DFT results

With r²SCAN+rVV10, we obtain for tavorite lithium iron hydroxyphosphate a V/N of 9.6 A^3/atom. As measured, it has a volume of 9.72 Å³/atom (diffraction).
Calculations on rubidium hexafluorotantalate (RbTaF6) (space group Fm-3m) with r²SCAN yield a V/N of 26.3 A^3/atom.
Calculations on chromium monoboride (CrB) (space group I41/amd) with r²SCAN yield a V/N of 10.2 A^3/atom. In the lab, CrB (Cmcm) shows a volume of 8.50 Å³/atom (diffraction).
With r²SCAN, we obtain for Sr2TaO3(BO3) (space group P21/m) a V/N of 13.9 A^3/atom.
Calculations on Hf2Ni2IrPt3 (space group Cmmm) with r²SCAN yield a V/N of 14.9 A^3/atom.
Calculations on cesium tungsten bromide (Cs3W2Br9) (space group R3m) with r²SCAN+rVV10 yield a V/N of 32.5 A^3/atom.
With PBE, we obtain for plutonium palladium boride (PuPd3B2) (space group P6/mmm) a V/N of 14.2 A^3/atom.
With r²SCAN+U+rVV10, we obtain for beryllium manganese fluoride (Be2MnF6) (space group C2/c) a V/N of 11.6 A^3/atom.